Simulation summary

Crystal  Space group  measured  Method  Remark  Result
hexagonal BaB2O3F2  P63cm  -  DFT-r2SCAN  -  calculated band gap 7.6 eV
orthorhombic ScY2BC3  Cmcm  -  DFT-r2SCAN  -  volume 14 Å³/atom
tetragonal Ru4YB4  P42/n  -  DFT-PBE  -  density 7.97 g/cm³; energy above competing phases 17 meV/atom; cohesive energy 6.72 eV/atom; states at Fermi level 0.84 per eV per atom
AuSbTe  C2/c  -  r2SCAN with spin-orbit coupling  -  spin splitting at the valence edge in r2SCAN 0.000 meV; Rashba coefficient of the valence edge in r2SCAN 0.00 eV Å; spin splitting at the conduction edge in r2SCAN 0.000 meV; Rashba coefficient of the conduction edge in r2SCAN 0.00 eV Å; valley splitting of the valence edge in r2SCAN 0.000 meV
monoclinic SrMgBF7  P21/m  -  r2SCAN+rVV10  -  formation energy -3.7 eV/atom
Na3PS4  I-42m  Na3PS4 (P-421c): band gap 4.05 eV (powder, UV-vis diffuse reflectance)  DFT-HSE06  -  calculated band gap 3.4 eV
cubic Al7Ni3Yb6O24  I-43d  -  DFT-r2SCAN  the magnetic order is undecided  largest atomic moment 1.83 μB; magnetisation 0.14 T; lead of parallel spins over the best other order -17 meV per magnetic atom
tetragonal CuEuTeF  P4/nmm  -  DFT-r2SCAN  -  formation energy -2.1 eV/atom